{"compound": "W4PdGaS8 (tungsten palladium gallium sulfide)", "space_group": "F-43m, No. 216", "method": "DFT-PBEsol", "formation energy [eV/atom]": -0.6}
{"compound": "TiFeCoIn intermetallic", "space_group": "F-43m, No. 216", "method": "MACE-MPA-0 (machine-learned potential)", "bulk modulus [GPa]": 136}
{"compound": "SiO2", "space_group": "P2_12_12_1, No. 19", "system": "-1% biaxial strain in the (001) plane", "method": "DFT-r2SCAN", "hole mass (harmonic mean over directions) [m_e]": 1.879}
{"compound": "Ti3VC3 (titanium vanadium carbide)", "space_group": "Cmcm, No. 63", "method": "DFT-PBEsol", "remark": "without LO-TO splitting", "highest zone-center phonon frequency [cm-1]": 706}
{"compound": "LuNi4Ga2Al intermetallic", "space_group": "R-3m, No. 166", "system": "+1% biaxial strain in the (10-10) plane, other dimensions held", "method": "DFT-HSE06", "density of states within about 0.2 eV of the Fermi level [states/eV per atom]": 0.335, "energy relative to the unstrained cell [meV/atom]": 2.388, "mean in-plane stress, positive in tension [GPa]": 2.636}
{"compound": "PtZn3 intermetallic", "space_group": "I4/mmm, No. 139", "method": "PET-OMat-S (machine-learned potential)", "elastic constant C44 [GPa]": 67.06, "Poisson's ratio (Hill average)": 0.350}
{"compound": "CsCl-type ScAs", "space_group": "Pm-3m", "method": "PET-OMat-S (machine-learned potential)", "volume [Å³/atom]": 20, "experiment": "ScAs (Fm-3m): volume 20.39 Å³/atom (diffraction)"}
{"compound": "Zr2IrRu3", "space_group": "R-3m", "method": "PET-OMat-S (machine-learned potential)", "remark": "without LO-TO splitting", "highest zone-center phonon frequency [cm-1]": 269}
{"compound": "Ag6Pd intermetallic", "space_group": "R-3, No. 148", "method": "GFN1-xTB (tight binding)", "shear modulus (Hill average) [GPa]": 26.52, "Young's modulus (Hill average) [GPa]": 73.97, "elastic constant C11 [GPa]": 157.9, "elastic constant C12 [GPa]": 99.40, "elastic constant C13 [GPa]": 93.50, "elastic constant C33 [GPa]": 163.8}
{"compound": "Cu4AsN7", "space_group": "R3, No. 146", "method": "DFT-r2SCAN", "density [g/cm³]": 5.259, "mean distance to the nearest neighbour [Å]": 1.564, "lattice constant a [Å]": 7.044, "lattice constant c [Å]": 9.416, "mean distance from the Cu site to its 6 nearest neighbours [Å]": 2.254}
{"compound": "TaFeTe2 (tantalum iron telluride)", "space_group": "P3m1, No. 156", "system": "spins parallel", "method": "HSE06+D3(BJ)", "density of states within about 0.4 eV of the Fermi level [states/eV per atom]": 0.300, "spin polarisation near the Fermi level [%]": -90.92, "largest spin moment on one atom [μB]": 2.104}
{"compound": "Sr2Si3 (strontium silicide)", "space_group": "Cmcm, No. 63", "system": "-1.2% biaxial strain in the (001) plane", "method": "DFT-r2SCAN", "volume [Å³/atom]": 24}
{"compound": "Li2Ba2BiSb (lithium barium bismuth antimonide)", "space_group": "Imma, No. 74", "system": "-1% biaxial strain in the (001) plane", "method": "MACE-MPA-0 (machine-learned potential)", "volume [Å³/atom]": 32}
{"compound": "Ti3Pd5", "space_group": "P4/mmm", "method": "BEEF-vdW", "bulk modulus [GPa]": 150}
{"compound": "Mn3Fe2Co2 intermetallic", "space_group": "Fmmm, No. 69", "system": "at 1.5 GPa", "method": "DFT-r2SCAN", "volume [Å³/atom]": 13}
{"compound": "LaY2B6 (lanthanum yttrium boride)", "space_group": "R-3m, No. 166", "system": "+3% biaxial strain in the (0001) plane, other dimensions held", "method": "HSEsol", "calculated band gap [eV]": 0.0}